{"compound": "Ru (elemental ruthenium)", "system": "thin film exposing the (0001) face, thickness ~9 Å, Pd replacing the outermost Ru atoms", "method": "PBE", "average nearest-neighbor distance [Å]": 2.637, "out-of-plane distance between the outermost atoms [Å]": 6.559, "nearest-neighbour distance from a substitution site to the rest of the slab [Å]": 2.764}
{"compound": "HfPdSi", "space_group": "Pnma", "method": "PET-MAD-S 1.6 (machine-learned potential)", "atomic volume [Å³ per atom]": 16, "observed": "volume 16.05 Å³/atom (diffraction)"}
{"compound": "ordered Hf0.4Zr0.2Ti0.4N", "space_group": "C2/m", "system": "neutral antisite hafnium on the titanium sublattice, 30-atom supercell, referenced to the pure elements", "method": "r²SCAN", "remark": "doubtful", "E_form [eV]": 0.0}
{"compound": "ordered InP0.5As0.5", "space_group": "R-3m", "system": "(11-20) facet, thickness t = 5.9 Å", "method": "MS2", "electronic DOS in a window of about ±0.2 eV centered on the Fermi energy [states/eV per atom]": 0.703}
{"compound": "WSSe", "space_group": "R3m", "system": "sheet, 4 layers", "method": "LDA", "remark": "doubtful", "ionization potential (IP) [eV]": 5.8}
{"compound": "Ta3Ge2Si4", "space_group": "C2", "system": "neutral antisite germanium on the tantalum sublattice (10-fold site), 27-atom supercell, referenced to the pure elements", "method": "PBEsol", "remark": "doubtful: it includes the strain energy of another functional's geometry", "E_form [eV]": 3.9}
{"compound": "CsCl-type CsH", "space_group": "Pm-3m", "system": "(110) surface, 16.3 Å film", "method": "PBEsol", "remark": "doubtful: it includes the strain energy of another functional's geometry", "surface energy [J/m²]": 0.2}
{"compound": "Ga2AlAs3", "space_group": "Imm2", "system": "(100) facet, thickness t = 4.1 Å", "method": "PBEsol+D3(BJ)", "ionization potential (IP) [eV]": 5.3}